First-principles data

Si2CGe (space group Cmm2) (+3% uniaxial strain along [001]) was studied in LDA, where its density of states within about 0.4 eV of the Fermi level equals 0.061 states/eV per atom.

Within r²SCAN, NiWO4 (space group P2/c) (-2% biaxial strain in the (010) plane) is found to have a lattice constant a of 4.494 Å, a lattice constant b of 5.773 Å, a lattice constant c of 4.821 Å, a density of 8.138 g/cm³, a mean distance to the nearest neighbour of 1.869 Å and a shortest distance from O to its first shell of neighbours of 1.807 Å. In experiments on NiWO4 (monoclinic wolframite, P2/c), a = 4.599, b = 5.664 Å (300 K, powder XRD, on the paper's own axes).

C5H13N3O3 (space group P-1) (+2% biaxial strain in the (001) plane, other dimensions held) was studied in r²SCAN+D3(BJ), where its energy relative to the unstrained cell equals 1.030 meV/atom and its mean in-plane stress, positive in tension equals 0.921 GPa.

Within rev-vdW-DF2, monoclinic HfPt₂S₁₀Ta₂ (space group C2/m) ((001) in-plane biaxial strain of +4.5%) is found to have a density of states within about 0.4 eV of the Fermi level of 0.330 states/eV per atom, an energy relative to the unstrained cell of 19.28 meV/atom and a mean in-plane stress, positive in tension of 3.280 GPa.

Within PET-OMat-S (machine-learned potential), tetragonal Co₂FeGa₂Ir₂Mn (space group P4̄m2) is found to have a volume of 13.0 Å³ per atom.

Zr3TiC2Pb2 (space group P3m1) was studied in PET-MAD-S 1.6 (machine-learned potential), where its bulk modulus equals 98 GPa.

orthorhombic SeTe₃Y₈ (space group Amm2) was studied in MACE-MPA-0 (machine-learned potential) (remark: without LO-TO splitting), where its highest zone-center phonon frequency equals 182 cm⁻¹.

Within r²SCAN, AgAlS2 (space group P3m1) is found to have a bulk modulus of 85 GPa.

trigonal Cd₂PbS₃ (space group P3̄m1) was studied in MACE-MPA-0 (machine-learned potential) (remark: without LO-TO splitting), where its highest zone-center phonon frequency equals 258 cm⁻¹.

Al2Hf2O7 (space group C2/m) was studied in QSGW, where its calculated band gap equals 6.64 eV.

Within r²SCAN, orthorhombic BiNi₂O₈Sb (space group Immm) (using the Fe₂BiSbO₈ cell parameters) is found to have a net magnetic moment of 0.00 μB per atom.

BeMg3S2Se2 (space group R3m) (-2.25% biaxial strain in the (10-10) plane, other dimensions held) was studied in rSCAN, where its hole mass (harmonic mean over directions) equals 0.631 m_e.

Within LDA, Sb4Te3 (space group R-3m) (-4.5% uniaxial strain along [11-20], other dimensions held) is found to have an energy relative to the unstrained cell of 18.72 meV/atom and a uniaxial stress, positive in tension of -4.348 GPa.

tetragonal TaV₈ (space group I4/mmm) ((001) in-plane biaxial strain of +0.75%) was studied in r²SCAN, where its density of states within about 0.2 eV of the Fermi level equals 1.555 states/eV per atom, its energy relative to the unstrained cell equals 1.217 meV/atom and its mean in-plane stress, positive in tension equals 2.010 GPa.

Within r²SCAN, monoclinic MgO₂Zn (space group Cm) ((001) in-plane biaxial strain of +0.8%) is found to have a lattice constant a of 11.84 Å, a lattice constant b of 3.290 Å, a lattice constant c of 7.563 Å, a density of 4.242 g/cm³, a mean distance to the nearest neighbour of 1.971 Å and a shortest distance from Zn to its first shell of neighbours of 1.972 Å.

ZrTi2PdSi4 (space group Pm) was studied in r²SCAN, where its shortest distance from Ti to its first shell of neighbours equals 2.567 Å and its longest distance from Ti to its first shell of neighbours equals 3.038 Å.